Simulation summary

- orthorhombic ordered TaSi0.5Ge0.5 (space group Pmmm): PET-OMat-S (machine-learned potential) formation energy -0.1 eV/atom
- tetragonal ordered Hf0.5Zr0.5O2 (space group P-4m2): HSE06@PBE computed band gap E_g 6.3 eV
- Au2GaBSi2 (space group P-6m2), on the lattice of Cu2GaBSi2: DFT-LDA computed band gap E_g 0.0 eV
- GeBi2Te4, sheet, in-plane strain: +2%, biaxial: r²SCAN (remark: doubtful) conduction band minimum below the vacuum level 5.0 eV
- HfVO4 (space group P21/c): MACE-MPA-0 (machine-learned potential) mean atomic volume 12 Å³/atom
- alpha-Bi2SeO5, biaxially strained by -4.5% in the (100) plane: r2SCAN+D4 harmonic mean of the directional hole effective masses 2.348 m_0
- L10 CoPt (space group P4/mmm): EAM (force field) Hill shear modulus 66.72 GPa, Young's modulus (Voigt–Reuss–Hill average) 182.9 GPa, C11 346.4 GPa, C12 165.9 GPa, C13 212.1 GPa, C33 261.9 GPa; vs experiment: CoPt (phase not stated): Young's modulus 196.13 GPa (tempered after quenching, partly ordered)
- monoclinic Mg2CdCaSe4 (space group Cm), biaxially strained by +1% in the (001) plane: PBE+D3 electron effective mass 0.19 m_0
- Al3As2Sb (space group I-4m2), on the lattice of Ga3As2Sb: GGA-PBEsol K_0 69 GPa
- monoclinic TaIr2NiSi4 (space group Pm): GGA-PBEsol density of states within about 0.2 eV of the Fermi energy 0.426 states/eV per atom
- tetragonal ZnMnAs (space group P4/nmm): r²SCAN net magnetization 0.0 μB per atom
- orthorhombic GeTi3O8 (space group Pmmm): r²SCAN harmonic mean of the directional hole effective masses 1.933 m_0
- monoclinic YNbO4 (space group P21): GW (G₀W₀@PBE) computed minimum direct band gap 4.371 eV; vs experiment: YNbO4 (monoclinic fergusonite, C2/c): band gap 4.55 eV (powder, UV-vis diffuse reflectance)
- SnSi5Ge6 (space group Pm), +1.6% uniaxial strain along [100], other dimensions held: r²SCAN (remark: doubtful) electron effective mass 0.15 m_0
- Sc2In3AlN6 (space group Fmmm), +1.5% shear strain between [010] and [001]: r²SCAN energy difference ΔE with respect to the unstrained lattice 1.277 meV atom⁻¹, τ 2.341 GPa
- BaSnZr2O6 (space group Amm2): GGA-PBE electron effective mass 0.71 m_0